Relaxed structures from a DFT study of Li on C's site in Si2CN4 (Aea2)

They can include metastable forms and reference structures, such as a clean host or a free molecule. Learned potentials proposed many of the starting structures, and made any amorphous part.

A periodic cell (C11LiN48Si24, atomic moments summing to 0.6 μB), relaxed in r2SCAN with forces of up to 0.18 eV/Å left:
84
Lattice="10.9346 0 0 5.4673 -6.963 -7.2743 5.4673 6.963 -7.2743" pbc="T T T"
C 16.433 -0.066 -14.279
N 13.764 -1.25 -11.951
C 13.667 -0.054 -11.856
C 19.126 0.045 -11.793
N 18.914 1.229 -11.848
N 19.325 -1.141 -11.666
N 13.577 1.141 -11.697
Si 7.613 -4.207 -9.687
Si 13.149 -4.137 -9.673
Si 8.793 4.096 -9.665
Si 14.184 4.186 -9.694
Si 10.371 -2.883 -9.64
Si 15.878 -2.791 -9.65
Si 11.527 2.739 -9.644
Si 16.888 2.909 -9.647
N 16.323 -1.156 -9.406
C 10.961 -0.081 -9.365
C 16.382 0.059 -9.427
N 11.226 1.096 -9.37
N 16.441 1.271 -9.399
N 10.698 -1.258 -9.293
N 11.608 -3.866 -8.929
N 17.005 -3.925 -8.933
N 8.848 -3.304 -8.913
N 14.326 -3.099 -8.931
N 7.51 3.194 -8.933
N 13.04 3.165 -8.903
N 10.282 3.677 -8.908
N 15.739 4.017 -8.932
N 16.274 6.452 -7.611
Si 7.623 2.814 -7.253
Si 15.939 4.628 -7.274
Si 5.905 -4.56 -7.24
Si 11.444 -4.186 -7.241
Si 8.616 -2.933 -7.243
Si 14.227 -2.824 -7.23
Si 13.266 2.877 -7.215
Si 10.443 4.06 -7.24
N 5.563 -6.276 -6.992
N 11.153 -5.835 -6.967
N 8.2 -1.283 -7.014
C 8.012 -0.082 -7.047
N 7.808 1.116 -7.038
N 10.783 5.704 -6.991
N 14.033 -1.151 -6.921
C 13.873 0.052 -6.949
N 13.733 1.257 -6.915
N 7.452 -4.015 -6.514
N 12.934 -3.717 -6.493
N 15.689 -3.428 -6.494
N 10.172 -3.251 -6.519
N 11.688 3.119 -6.489
N 6.167 3.434 -6.513
N 8.939 3.651 -6.495
N 14.39 4.029 -6.512
Si 4.976 -2.891 -4.861
Si 10.362 -2.833 -4.864
Si 5.972 2.86 -4.883
Si 7.667 -4.239 -4.812
Si 13.12 -4.097 -4.819
N 10.698 -1.164 -4.75
C 5.493 -0.022 -4.771
N 5.596 1.188 -4.764
Si 11.478 2.821 -4.809
Si 8.731 4.092 -4.841
Si 14.21 4.219 -4.802
N 5.392 -1.232 -4.746
C 10.888 0.016 -4.634
N 11.064 1.2 -4.402
N 11.61 -3.713 -4.061
N 3.445 -3.166 -4.076
N 8.865 -3.19 -4.093
N 7.501 3.135 -4.083
N 12.997 3.182 -4.081
N 4.772 3.781 -4.052
N 10.254 3.807 -4.068
N 6.167 -3.848 -4.046
N 8.158 -1.174 -2.27
C 2.732 -0.068 -2.165
C 8.185 0.028 -2.204
N 2.291 1.064 -2.192
N 3.113 -1.204 -2.088
N 8.254 1.238 -2.099
Li 10.968 0.661 -1.915

A periodic cell (C11LiN48Si24, charge -1), relaxed in r2SCAN with forces of up to 0.22 eV/Å left:
84
Lattice="10.9346 0 0 5.4673 -6.963 -7.2743 5.4673 6.963 -7.2743" pbc="T T T"
C 16.396 -0.013 -14.302
Li 10.764 -0.109 -12.576
N 13.954 -1.255 -11.859
N 19.672 -1.043 -11.853
C 13.64 -0.094 -11.862
C 19.194 0.075 -11.888
N 18.785 1.204 -11.851
N 13.284 1.06 -11.781
Si 7.663 -4.161 -9.727
Si 13.12 -4.163 -9.712
Si 15.914 -2.897 -9.682
Si 10.381 -2.849 -9.686
Si 11.496 2.809 -9.684
Si 16.896 2.861 -9.684
Si 8.753 4.129 -9.716
Si 14.213 4.139 -9.719
N 16.335 -1.232 -9.479
C 16.407 -0.018 -9.496
N 16.479 1.197 -9.478
N 10.799 -1.216 -9.444
C 10.938 -0.017 -9.436
N 11.073 1.182 -9.41
N 17.064 -3.974 -8.964
N 11.603 -3.806 -8.95
N 14.35 -3.19 -8.975
N 13.025 3.143 -8.952
N 7.525 3.157 -8.977
N 10.273 3.78 -8.956
N 15.747 3.931 -8.966
N 8.852 -3.177 -8.949
Si 5.89 -4.701 -7.302
Si 11.427 -4.139 -7.272
Si 8.613 -2.895 -7.262
Si 14.249 -2.875 -7.283
Si 7.629 2.836 -7.287
Si 13.259 2.859 -7.266
Si 10.442 4.11 -7.276
Si 15.989 4.653 -7.312
N 5.618 6.21 -7.061
N 5.319 -6.26 -7.031
N 11.072 -5.777 -6.995
N 8.196 -1.251 -6.989
N 14.023 -1.19 -7.019
C 8.034 -0.049 -7.034
C 13.837 0.01 -7.031
N 7.857 1.151 -7.03
N 13.664 1.211 -6.993
N 10.784 5.751 -6.997
N 7.478 -4.006 -6.562
N 15.705 -3.454 -6.553
N 6.17 3.402 -6.554
N 14.401 3.962 -6.566
N 12.935 -3.732 -6.532
N 10.186 -3.179 -6.543
N 11.689 3.159 -6.546
N 8.939 3.694 -6.533
Si 7.632 -4.245 -4.873
Si 13.095 -4.093 -4.858
Si 4.959 -2.901 -4.934
Si 10.344 -2.818 -4.867
Si 5.983 2.844 -4.935
Si 11.529 2.813 -4.868
Si 8.763 4.061 -4.86
Si 14.261 4.22 -4.884
N 5.334 -1.233 -4.802
C 5.47 -0.028 -4.817
N 5.606 1.177 -4.805
N 10.598 -1.158 -4.633
C 10.949 -0.003 -4.647
N 11.302 1.151 -4.618
N 6.151 -3.814 -4.088
N 11.602 -3.719 -4.098
N 8.864 -3.278 -4.116
N 3.441 -3.2 -4.121
N 7.5 3.141 -4.121
N 13.002 3.303 -4.113
N 10.264 3.699 -4.099
N 4.792 3.76 -4.088
N 8.239 -1.22 -2.274
C 2.807 -0.007 -2.278
N 2.712 1.194 -2.336
N 2.941 -1.203 -2.196
C 8.136 -0.021 -2.238
N 7.99 1.174 -2.17

A periodic cell (C11LiN48Si24, charge -1), relaxed in r2SCAN with forces of up to 0.23 eV/Å left:
84
Lattice="10.9346 0 0 5.4673 -6.963 -7.2743 5.4673 6.963 -7.2743" pbc="T T T"
C 16.385 0.005 -14.3
Li 10.708 -0.122 -12.574
N 13.887 -1.243 -11.884
C 13.653 -0.064 -11.852
C 19.175 0.09 -11.882
N 18.782 1.224 -11.853
N 19.643 -1.033 -11.84
N 13.384 1.11 -11.737
Si 7.648 -4.15 -9.719
Si 13.111 -4.141 -9.701
Si 15.904 -2.874 -9.672
Si 10.365 -2.835 -9.676
Si 11.499 2.821 -9.676
Si 16.892 2.879 -9.675
Si 8.751 4.143 -9.708
Si 14.21 4.167 -9.707
N 16.325 -1.211 -9.46
C 16.399 0.003 -9.483
N 16.476 1.216 -9.469
N 10.764 -1.199 -9.43
C 10.931 -0.004 -9.423
N 11.093 1.191 -9.399
N 17.051 -3.959 -8.953
N 14.34 -3.164 -8.966
N 7.523 3.17 -8.972
N 10.27 3.788 -8.951
N 15.745 3.95 -8.957
N 11.594 -3.785 -8.941
N 8.84 -3.173 -8.938
N 13.024 3.165 -8.945
Si 5.88 -4.687 -7.289
Si 11.421 -4.12 -7.264
Si 8.604 -2.884 -7.253
Si 14.243 -2.854 -7.273
Si 7.622 2.849 -7.281
Si 13.252 2.881 -7.258
Si 10.434 4.127 -7.273
Si 15.985 4.668 -7.303
N 5.607 6.224 -7.056
N 5.315 -6.247 -7.014
N 11.071 -5.76 -6.99
N 8.187 -1.238 -6.985
N 14.031 -1.167 -7.005
C 8.024 -0.037 -7.029
C 13.832 0.031 -7.018
N 7.845 1.164 -7.025
N 13.646 1.229 -6.983
N 10.764 5.771 -6.997
N 7.469 -3.993 -6.55
N 14.396 3.981 -6.555
N 12.926 -3.707 -6.521
N 15.697 -3.441 -6.543
N 10.178 -3.164 -6.535
N 11.683 3.184 -6.538
N 6.164 3.416 -6.545
N 8.934 3.703 -6.527
Si 7.643 -4.219 -4.86
Si 4.959 -2.888 -4.925
Si 10.343 -2.793 -4.862
Si 11.511 2.845 -4.861
Si 5.973 2.859 -4.924
Si 8.745 4.08 -4.857
Si 14.248 4.232 -4.872
Si 13.088 -4.072 -4.85
N 5.345 -1.222 -4.792
C 5.468 -0.016 -4.809
N 5.591 1.191 -4.796
N 10.63 -1.139 -4.64
C 10.943 0.026 -4.644
N 11.259 1.19 -4.606
N 6.15 -3.81 -4.082
N 11.593 -3.702 -4.09
N 3.437 -3.181 -4.115
N 8.857 -3.224 -4.109
N 7.492 3.15 -4.112
N 12.988 3.316 -4.104
N 10.251 3.741 -4.093
N 4.78 3.777 -4.079
C 2.797 0.004 -2.27
N 2.688 1.202 -2.341
N 2.945 -1.19 -2.175
N 8.246 -1.193 -2.238
C 8.135 0.006 -2.211
N 7.981 1.199 -2.148

A periodic cell (C11LiN48Si24, charge -2, atomic moments summing to 0.6 μB), relaxed in r2SCAN with forces of up to 0.42 eV/Å left:
84
Lattice="10.9346 0 0 5.4673 -6.963 -7.2743 5.4673 6.963 -7.2743" pbc="T T T"
C 16.428 0.028 -14.345
Li 20.794 0.014 -13.693
N 13.85 -1.146 -11.87
C 13.712 0.052 -11.921
N 18.985 1.13 -11.911
N 13.586 1.25 -11.9
C 19.17 -0.045 -11.611
N 19.385 -1.198 -11.349
Si 7.777 -4.011 -9.784
Si 10.515 -2.811 -9.752
Si 11.473 2.813 -9.784
Si 13.224 -4.174 -9.725
Si 15.95 -2.776 -9.716
N 10.899 1.215 -9.732
Si 16.976 2.887 -9.687
Si 14.198 4.085 -9.685
Si 8.793 4.215 -9.748
C 10.947 0.011 -9.635
N 10.99 -1.19 -9.501
N 16.155 -1.115 -9.427
C 16.442 0.056 -9.446
N 16.72 1.231 -9.408
N 11.72 -3.786 -8.959
N 17.221 -3.663 -8.985
N 14.451 -3.23 -8.972
N 9.012 -3.112 -8.964
N 12.997 3.026 -8.998
N 7.558 3.297 -8.974
N 10.303 3.821 -8.989
N 15.716 3.782 -8.923
N 12.681 0.778 -7.406
Si 6.103 -4.143 -7.308
Si 11.526 -4.133 -7.287
Si 14.272 -2.897 -7.293
Si 8.851 -2.729 -7.304
Si 13.065 2.454 -7.333
Si 7.723 2.923 -7.304
Si 10.486 4.161 -7.308
C 13.274 -0.258 -7.212
Si 15.606 3.793 -7.163
C 8.346 0.105 -7.11
N 8.19 1.299 -7.122
N 10.897 5.788 -7.051
N 11.007 -5.728 -7.033
N 13.833 -1.3 -6.974
N 8.513 -1.09 -7.044
N 5.627 -5.675 -6.911
N 7.627 -3.672 -6.568
N 15.798 -3.135 -6.566
N 11.661 3.167 -6.563
N 8.953 3.878 -6.553
N 13.06 -3.881 -6.538
N 10.365 -3.093 -6.532
N 14.46 2.707 -6.48
N 6.232 3.216 -6.542
N 15.005 5.15 -6.39
Si 14.389 4.229 -5.067
Si 7.733 -4.086 -4.911
Si 4.975 -2.794 -4.9
Si 6.102 2.82 -4.875
Si 11.576 2.902 -4.865
Si 8.806 4.201 -4.866
Si 13.189 -4.206 -4.844
Si 10.472 -2.761 -4.841
C 5.562 0.004 -4.654
N 5.226 -1.153 -4.609
N 10.841 -1.13 -4.551
C 11.007 0.07 -4.583
N 5.916 1.153 -4.633
N 11.167 1.265 -4.55
N 13.075 3.306 -4.17
N 11.68 -3.753 -4.101
N 6.234 -3.691 -4.147
N 3.477 -3.205 -4.129
N 8.955 -3.156 -4.11
N 7.624 3.19 -4.119
N 4.866 3.697 -4.097
N 10.332 3.871 -4.131
N 3.009 -1.1 -2.269
C 2.838 0.099 -2.288
N 2.674 1.293 -2.258
N 8.222 -1.265 -2.225
C 8.164 -0.061 -2.234
N 8.079 1.145 -2.191

A periodic cell (C11LiN48Si24, charge -2, atomic moments summing to 0.6 μB), relaxed in r2SCAN with forces of up to 0.18 eV/Å left:
84
Lattice="10.9346 0 0 5.4673 -6.963 -7.2743 5.4673 6.963 -7.2743" pbc="T T T"
C 16.394 -0.018 -14.33
Li 12.075 0.006 -13.789
N 19.247 -1.23 -11.856
N 13.847 -1.113 -11.9
C 19.111 -0.034 -11.904
N 18.96 1.163 -11.879
C 13.656 0.061 -11.605
N 13.449 1.216 -11.342
Si 10.417 -2.805 -9.766
Si 14.104 4.024 -9.77
Si 13.101 -4.2 -9.735
Si 7.691 -4.07 -9.674
Si 15.848 -2.875 -9.677
N 10.992 -1.208 -9.71
Si 11.377 2.821 -9.736
Si 16.87 2.792 -9.701
Si 8.664 4.184 -9.712
C 10.948 -0.003 -9.619
N 10.908 1.197 -9.486
N 16.116 -1.22 -9.408
C 16.382 -0.043 -9.443
N 16.658 1.13 -9.419
N 11.588 -3.815 -8.975
N 14.332 -3.277 -8.96
N 8.892 -3.018 -8.982
N 7.437 3.241 -8.958
N 15.598 3.682 -8.978
N 17.109 -3.768 -8.911
N 12.875 3.125 -8.948
N 10.165 3.788 -8.947
N 9.219 -0.763 -7.396
Si 11.405 -4.148 -7.294
Si 14.162 -2.9 -7.293
Si 8.824 -2.44 -7.323
Si 13.046 2.753 -7.288
Si 7.615 2.907 -7.28
Si 10.359 4.138 -7.276
Si 15.786 4.165 -7.3
Si 6.277 -3.775 -7.154
C 8.62 0.269 -7.204
N 13.69 -1.276 -7.114
C 13.544 -0.081 -7.094
N 11.013 -5.779 -7.025
N 13.389 1.115 -7.019
N 8.053 1.308 -6.966
N 10.855 5.74 -7.029
N 5.346 5.694 -6.903
N 6.086 3.146 -6.554
N 14.261 3.71 -6.552
N 12.933 -3.852 -6.54
N 10.223 -3.163 -6.549
N 15.654 -3.196 -6.53
N 7.419 -2.686 -6.466
N 11.527 3.107 -6.521
N 8.826 3.894 -6.526
N 6.882 -5.136 -6.378
Si 7.5 -4.219 -5.039
Si 13.081 -4.179 -4.855
Si 10.313 -2.887 -4.854
Si 4.853 -2.802 -4.863
Si 5.977 2.812 -4.884
Si 14.156 4.108 -4.891
Si 11.417 2.776 -4.831
Si 8.699 4.219 -4.833
N 5.038 -1.133 -4.617
C 10.885 -0.056 -4.575
C 5.393 0.016 -4.626
N 5.727 1.173 -4.566
N 10.713 -1.249 -4.547
N 11.06 1.142 -4.539
N 8.813 -3.287 -4.159
N 11.557 -3.851 -4.116
N 6.089 -3.677 -4.079
N 3.33 -3.174 -4.107
N 7.476 3.224 -4.115
N 12.931 3.17 -4.097
N 4.718 3.707 -4.13
N 10.209 3.764 -4.091
C 8.126 -0.084 -2.275
N 7.975 1.118 -2.263
N 8.268 -1.28 -2.236
N 2.87 -1.136 -2.163
C 2.787 0.07 -2.219
N 2.722 1.274 -2.215

A periodic cell (C11LiN48Si24, charge +1), relaxed in r2SCAN with forces of up to 0.21 eV/Å left:
84
Lattice="10.9346 0 0 5.4673 -6.963 -7.2743 5.4673 6.963 -7.2743" pbc="T T T"
C 16.461 -0.031 -14.298
N 19.143 1.201 -12.163
N 13.827 -1.284 -11.861
C 13.665 -0.091 -11.861
C 19.212 0.013 -11.898
N 13.496 1.103 -11.793
N 19.306 -1.166 -11.685
Si 7.695 -4.201 -9.696
Si 13.161 -4.136 -9.674
Si 10.408 -2.809 -9.664
Si 15.918 -2.838 -9.7
Si 11.516 2.814 -9.663
Si 16.94 2.806 -9.678
Si 8.751 4.109 -9.677
Si 14.247 4.161 -9.727
C 16.424 -0.016 -9.457
N 16.386 -1.226 -9.444
C 10.977 -0.002 -9.381
N 11.193 1.185 -9.351
N 16.468 1.193 -9.42
N 10.762 -1.189 -9.347
N 14.376 -3.124 -8.955
N 17.084 -3.896 -8.947
N 11.632 -3.799 -8.947
N 8.885 -3.204 -8.937
N 7.546 3.095 -8.948
N 13.032 3.239 -8.931
N 10.279 3.778 -8.939
N 15.772 3.883 -8.946
Si 6.004 -4.289 -7.279
Si 11.493 -4.165 -7.278
Si 8.713 -2.891 -7.255
Si 14.253 -2.752 -7.279
Si 7.661 2.765 -7.26
Si 13.213 2.895 -7.254
Si 10.413 4.114 -7.258
Si 15.932 4.356 -7.264
N 16.18 -6.144 -7.175
Li 14.035 -5.768 -7.053
N 5.893 6.758 -7.127
N 11.38 -5.841 -7.006
N 14.012 -1.114 -6.979
C 8.101 -0.085 -6.981
C 13.827 0.084 -7.008
N 7.864 1.101 -6.977
N 13.657 1.278 -6.98
N 10.662 5.777 -6.984
N 8.32 -1.275 -6.927
N 7.522 -3.946 -6.523
N 13.018 -3.737 -6.548
N 10.242 -3.27 -6.522
N 15.719 -3.324 -6.513
N 11.678 3.201 -6.518
N 6.182 3.306 -6.509
N 8.928 3.666 -6.51
N 14.387 3.953 -6.511
Si 13.179 -4.118 -4.858
Si 10.43 -2.872 -4.858
Si 5.994 2.826 -4.853
Si 11.51 2.783 -4.854
Si 7.693 -4.239 -4.822
Si 4.987 -2.857 -4.848
Si 8.756 4.059 -4.843
Si 14.224 4.174 -4.804
N 5.377 -1.217 -4.696
C 10.987 -0.051 -4.669
C 5.466 -0.011 -4.711
N 5.553 1.196 -4.685
N 10.811 -1.245 -4.646
N 11.166 1.142 -4.641
N 6.188 -3.826 -4.077
N 11.661 -3.837 -4.098
N 3.461 -3.187 -4.086
N 8.92 -3.24 -4.106
N 7.535 3.083 -4.086
N 13.017 3.161 -4.093
N 10.276 3.728 -4.091
N 4.809 3.815 -4.073
N 8.402 -1.139 -2.325
C 2.737 -0.052 -2.166
C 8.259 0.04 -2.181
N 2.626 1.149 -2.151
N 2.846 -1.252 -2.125
N 8.137 1.23 -1.914

A periodic cell (C11LiN48Si24, charge +2, atomic moments summing to 0.6 μB), relaxed in r2SCAN with forces of up to 0.15 eV/Å left:
84
Lattice="10.9346 0 0 5.4673 -6.963 -7.2743 5.4673 6.963 -7.2743" pbc="T T T"
C 16.49 -0.031 -14.307
N 11.171 0.055 -14.231
N 19.165 1.194 -12.146
N 13.805 -1.273 -11.851
C 13.667 -0.077 -11.874
C 19.223 0 -11.924
N 19.301 -1.189 -11.756
N 13.523 1.121 -11.834
Si 7.7 -4.193 -9.693
Si 13.186 -4.132 -9.669
Si 10.428 -2.806 -9.667
Si 15.916 -2.826 -9.719
Si 11.49 2.815 -9.684
Si 16.984 2.758 -9.731
Si 8.742 4.128 -9.685
Si 14.22 4.158 -9.745
N 16.384 -1.222 -9.473
C 16.432 -0.02 -9.473
N 10.781 -1.186 -9.367
C 10.98 0.003 -9.389
N 16.481 1.188 -9.41
N 11.18 1.193 -9.343
N 11.651 -3.802 -8.954
N 17.103 -3.829 -8.952
N 14.388 -3.108 -8.955
N 7.55 3.088 -8.956
N 15.756 3.783 -8.961
N 8.909 -3.209 -8.945
N 13 3.256 -8.94
N 10.266 3.79 -8.948
Si 11.52 -4.176 -7.288
Si 6.015 -4.119 -7.281
Si 8.753 -2.896 -7.263
Si 14.25 -2.728 -7.283
Si 7.717 2.724 -7.281
Si 13.118 2.864 -7.276
Si 15.818 3.742 -7.301
Si 10.386 4.138 -7.27
Li 13.861 -5.774 -7.058
N 16.199 -5.826 -7.149
N 11.474 -5.862 -7.023
N 13.918 -1.109 -6.975
C 8.171 -0.097 -6.988
C 13.764 0.085 -7.022
N 7.938 1.089 -6.984
N 13.633 1.286 -7.007
N 10.642 5.794 -6.985
N 8.386 -1.281 -6.927
N 13.051 -3.758 -6.559
N 7.534 -3.896 -6.527
N 10.267 -3.297 -6.527
N 15.743 -3.177 -6.515
N 6.198 3.166 -6.491
N 11.635 3.212 -6.515
N 8.902 3.698 -6.514
N 14.36 3.871 -6.51
Si 13.204 -4.124 -4.87
Si 10.441 -2.876 -4.87
Si 7.695 -4.226 -4.837
Si 4.986 -2.827 -4.83
Si 6.017 2.787 -4.784
Si 11.5 2.774 -4.85
Si 8.755 4.081 -4.84
Si 14.229 4.15 -4.787
C 10.993 -0.059 -4.67
N 10.838 -1.257 -4.643
N 5.395 -1.215 -4.567
C 5.472 -0.013 -4.607
N 11.15 1.137 -4.647
N 5.543 1.192 -4.592
N 6.181 -3.831 -4.094
N 11.676 -3.848 -4.123
N 3.461 -3.179 -4.089
N 8.928 -3.237 -4.113
N 7.556 3.085 -4.082
N 13.019 3.144 -4.098
N 10.276 3.734 -4.102
N 4.826 3.816 -4.082
N 8.469 -1.14 -2.31
C 2.709 -0.045 -2.156
C 8.306 0.041 -2.186
N 2.812 -1.246 -2.119
N 2.592 1.154 -2.124
N 8.171 1.23 -1.932

A periodic cell (C11LiN48Si24, charge +3), relaxed in r2SCAN with forces of up to 0.15 eV/Å left:
84
Lattice="10.9346 0 0 5.4673 -6.963 -7.2743 5.4673 6.963 -7.2743" pbc="T T T"
N 10.984 -0.053 -14.358
C 16.366 0.064 -14.288
N 19.197 -1.212 -11.948
C 19.128 -0.008 -11.939
N 19.073 1.196 -11.893
N 13.879 -1.179 -11.788
C 13.689 0.011 -11.827
N 13.481 1.202 -11.82
Si 7.719 -4.169 -9.689
Si 13.112 -4.125 -9.681
Si 15.867 -2.877 -9.711
Si 10.399 -2.73 -9.68
Si 16.975 2.659 -9.73
Si 11.427 2.9 -9.682
Si 8.667 4.134 -9.685
Si 14.211 4.216 -9.688
N 16.363 -1.297 -9.402
N 10.674 -1.09 -9.415
C 16.417 -0.097 -9.42
C 10.899 0.095 -9.404
N 16.466 1.111 -9.358
N 11.119 1.282 -9.328
N 15.77 3.729 -8.958
N 10.207 3.9 -8.952
N 17.092 -3.875 -8.934
N 11.622 -3.702 -8.936
N 8.891 -3.168 -8.93
N 14.371 -3.21 -8.936
N 7.525 3.057 -8.945
N 12.943 3.342 -8.944
Si 11.46 -4.1 -7.27
Si 6.078 -3.836 -7.262
Si 8.768 -2.787 -7.256
Si 14.177 -2.787 -7.281
Si 7.727 2.777 -7.254
Si 13.044 2.834 -7.308
Si 15.769 3.567 -7.296
Si 10.37 4.227 -7.261
N 13.525 1.233 -7.156
C 13.682 0.035 -7.122
N 5.699 -5.925 -6.976
N 11.03 -5.702 -7.007
N 8.26 -1.214 -6.97
N 13.868 -1.152 -7.041
C 8.179 -0.012 -6.964
N 10.76 5.83 -6.961
N 8.078 1.186 -6.88
N 7.551 -3.797 -6.493
N 12.984 -3.761 -6.524
N 15.7 -3.168 -6.494
N 10.273 -3.1 -6.501
N 6.185 3.144 -6.477
N 11.58 3.211 -6.53
N 14.331 3.734 -6.513
N 8.857 3.836 -6.517
Si 13.153 -4.16 -4.862
Si 11.465 2.802 -4.869
Si 7.671 -4.136 -4.789
Si 4.913 -2.778 -4.798
Si 10.425 -2.832 -4.821
Si 5.985 2.831 -4.762
Si 14.181 4.146 -4.822
Si 8.732 4.154 -4.827
N 11.128 1.136 -4.716
N 5.293 -1.16 -4.575
C 5.412 0.039 -4.583
C 11.004 -0.048 -4.605
N 5.516 1.24 -4.537
N 10.912 -1.247 -4.361
N 11.619 -3.869 -4.1
N 6.138 -3.76 -4.091
N 3.39 -3.148 -4.088
N 8.887 -3.131 -4.077
N 12.982 3.133 -4.088
N 7.512 3.181 -4.082
N 10.241 3.72 -4.092
N 4.778 3.864 -4.089
Li 11.246 -1.32 -2.311
C 2.621 -0.048 -2.169
N 2.478 -1.268 -2.131
N 8.844 -1.072 -2.083
C 8.34 0.047 -2.144
N 2.634 1.151 -2.134
N 7.922 1.168 -2.135

A periodic cell (C11LiN48Si24, charge -2, atomic moments summing to 0.7 μB), relaxed in r2SCAN with forces of up to 0.16 eV/Å left:
84
Lattice="10.9346 0 0 5.4673 -6.963 -7.2743 5.4673 6.963 -7.2743" pbc="T T T"
C 16.403 -0.001 -14.344
Li 10.933 -0.003 -13.394
N 13.872 -1.174 -11.816
N 18.937 1.175 -11.815
C 13.737 0.027 -11.721
C 19.069 -0.027 -11.718
N 19.197 -1.215 -11.551
N 13.605 1.215 -11.556
Si 7.752 -4.033 -9.775
Si 10.482 -2.819 -9.776
Si 11.387 2.817 -9.776
Si 14.118 4.036 -9.774
Si 13.166 -4.21 -9.74
Si 15.908 -2.846 -9.7
Si 16.895 2.847 -9.698
Si 8.703 4.212 -9.74
N 11.025 -1.207 -9.61
C 10.936 -0.001 -9.624
N 10.846 1.206 -9.608
N 16.188 -1.189 -9.405
C 16.4 0.001 -9.435
N 16.613 1.191 -9.398
N 11.662 -3.818 -8.975
N 17.157 -3.783 -8.952
N 14.391 -3.266 -8.977
N 8.967 -3.065 -8.993
N 12.902 3.067 -8.995
N 7.478 3.268 -8.978
N 10.207 3.816 -8.977
N 15.647 3.787 -8.954
Si 11.47 -4.16 -7.297
Si 14.208 -2.933 -7.302
Si 8.903 -2.576 -7.344
N 8.963 -0.883 -7.306
N 12.908 0.883 -7.314
Si 12.969 2.577 -7.345
Si 7.66 2.934 -7.303
Si 10.4 4.157 -7.298
Si 6.204 -3.971 -7.217
C 13.362 -0.221 -7.175
C 8.508 0.222 -7.173
Si 15.664 3.974 -7.217
N 10.955 -5.758 -7.037
N 13.776 -1.337 -6.992
N 8.093 1.338 -6.995
N 10.916 5.756 -7.045
N 15.717 -3.184 -6.562
N 6.151 3.182 -6.563
N 13.005 -3.919 -6.545
N 7.589 -3.206 -6.53
N 10.337 -3.116 -6.547
N 11.534 3.114 -6.548
N 14.284 3.199 -6.528
N 8.864 3.919 -6.547
N 6.473 -5.354 -6.283
N 15.392 5.353 -6.285
Si 7.496 -4.296 -5.084
Si 14.375 4.298 -5.087
Si 4.891 -2.809 -4.887
Si 6.043 2.81 -4.887
Si 13.101 -4.18 -4.841
Si 10.332 -2.834 -4.841
Si 11.537 2.834 -4.842
Si 8.768 4.179 -4.843
N 5.148 -1.158 -4.651
C 5.468 0.001 -4.675
C 10.936 0 -4.571
N 5.788 1.16 -4.641
N 10.695 -1.186 -4.54
N 11.176 1.185 -4.536
N 8.832 -3.265 -4.157
N 13.036 3.267 -4.157
N 11.586 -3.787 -4.107
N 6.121 -3.707 -4.123
N 3.37 -3.162 -4.133
N 7.563 3.165 -4.133
N 4.812 3.705 -4.122
N 10.281 3.785 -4.109
N 8.188 -1.292 -2.258
C 8.119 -0.091 -2.259
C 2.816 0.094 -2.255
N 2.742 1.294 -2.257
N 2.9 -1.115 -2.196
N 8.039 1.118 -2.202

A periodic cell (C11LiN48Si24, atomic moments summing to 0.6 μB), relaxed in r2SCAN with forces of up to 0.19 eV/Å left:
84
Lattice="10.9346 0 0 5.4673 -6.963 -7.2743 5.4673 6.963 -7.2743" pbc="T T T"
C 16.366 0.071 -14.272
C 19.135 0.049 -11.859
N 19.038 1.246 -11.948
N 13.901 -1.232 -11.829
C 13.673 -0.051 -11.788
N 19.223 -1.146 -11.705
N 13.451 1.132 -11.673
Si 7.691 -4.182 -9.696
Si 13.086 -4.102 -9.664
Si 8.711 4.142 -9.677
Si 14.246 4.196 -9.686
Si 15.92 -2.914 -9.649
Si 10.35 -2.742 -9.647
Si 16.923 2.786 -9.65
Si 11.487 2.884 -9.64
N 16.374 -1.276 -9.404
N 10.661 -1.1 -9.383
C 16.427 -0.064 -9.426
C 10.893 0.084 -9.37
N 16.479 1.151 -9.401
N 11.117 1.269 -9.291
N 17.071 -4.023 -8.934
N 11.591 -3.684 -8.909
N 8.834 -3.16 -8.905
N 14.364 -3.191 -8.933
N 7.54 3.1 -8.93
N 13.019 3.274 -8.918
N 10.256 3.887 -8.933
N 15.795 3.923 -8.937
N 16.576 -6.469 -7.617
Si 5.934 -4.634 -7.276
Si 14.25 -2.818 -7.253
Si 11.426 -4.058 -7.239
Si 8.606 -2.875 -7.215
Si 7.644 2.825 -7.229
Si 13.246 2.923 -7.245
Si 10.424 4.193 -7.242
Si 15.96 4.551 -7.243
N 11.072 -5.697 -6.978
N 14.063 -1.122 -7.032
C 13.853 0.075 -7.039
N 13.656 1.275 -7.002
N 10.715 5.84 -6.964
N 5.368 6.265 -7.007
N 8.132 -1.258 -6.908
C 7.999 -0.051 -6.948
N 7.845 1.152 -6.927
N 7.484 -4.032 -6.514
N 12.932 -3.655 -6.496
N 15.705 -3.44 -6.514
N 10.185 -3.109 -6.487
N 11.692 3.251 -6.52
N 6.179 3.421 -6.495
N 8.935 3.724 -6.494
N 14.414 4.006 -6.519
Si 4.961 -2.862 -4.886
Si 11.505 2.827 -4.867
Si 5.96 2.887 -4.861
Si 7.655 -4.223 -4.802
Si 13.137 -4.097 -4.841
Si 10.389 -2.821 -4.804
N 5.33 -1.189 -4.771
C 5.441 0.02 -4.772
N 11.168 1.157 -4.765
Si 8.75 4.094 -4.816
Si 14.202 4.234 -4.818
N 5.545 1.228 -4.742
C 10.976 -0.02 -4.624
N 10.802 -1.202 -4.375
N 6.16 -3.778 -4.051
N 11.613 -3.811 -4.068
N 8.87 -3.192 -4.08
N 3.431 -3.136 -4.084
N 7.49 3.163 -4.076
N 13.004 3.186 -4.096
N 10.26 3.707 -4.062
N 4.768 3.845 -4.05
N 2.802 1.177 -2.273
N 8.556 -1.098 -2.177
C 2.746 -0.022 -2.216
C 8.19 0.056 -2.159
N 2.625 -1.234 -2.119
N 7.857 1.209 -2.088
Li 11.144 -0.729 -1.9
